ScSeCl (Pmmn)
functional: LDA+SOC
computed minimum vertical band gap: 1.206 eV

Ge4RuP4 (P1)
functional: DD-r2SCANH
computed minimum vertical band gap: 1.873 eV

Cd3Zn4Se7 (R3m, #160), -2% biaxial strain parallel to (0001)
functional: DFT-HSE06
computed minimum vertical band gap: 1.664 eV
energy relative to the unstrained structure: 6.759 meV per atom
mean in-plane stress σ∥ (positive = tensile): -2.162 GPa

Mg2PbGePAs3 (P1, #1), fixed Mg2SnPbPAs3 cell
functional: DFT-HSE06
computed minimum vertical band gap: 0.843 eV

Cs2O (Fm-3m, #225)
functional: PBE0-1/3
computed minimum vertical band gap: 4.314 eV
experimental value: Cs2O (R-3m): smallest direct gap = 2.2 eV (powder, 4.2 K, optical absorption)

elpasolite Cs2LiLaCl6
functional: DFT-HSE06
computed minimum vertical band gap: 6.423 eV

Al5P2As3 (Cm, #8), at 6 GPa
functional: DFT-HSE06
computed minimum vertical band gap: 2.430 eV

Sr3Al2As3P (C2, #5), uniaxial strain ∥ [100]: +1.2%
functional: DFT-PBEsol
computed minimum vertical band gap: 1.118 eV